First-principles data

Calculations on GaS (R-3m) (+1.5% shear strain between [11-20] and [0001]) with HSE06+D3 (remark: without LO-TO splitting) yield a highest Γ-point phonon frequency of 371 cm^-1. Experiment gives GaS (3R rhombohedral R-3m) a highest zone-centre phonon of 362 cm⁻¹ (film, Raman).

With DFT (PBEsol), we obtain for TlCu2InCl6 (R-3) (remark: without LO-TO splitting) a highest Γ-point phonon frequency of 281 cm^-1.

Calculations on AgSn2 (Fm-3m) (-1.6% biaxial strain in the (111) plane) with vdW-DF (remark: without LO-TO splitting) yield a highest Γ-point phonon frequency of 111 cm^-1.

With DFT (r2SCAN), we obtain for Zn2SnGeO6 (R3) (remark: without LO-TO splitting) a highest Γ-point phonon frequency of 665 cm^-1.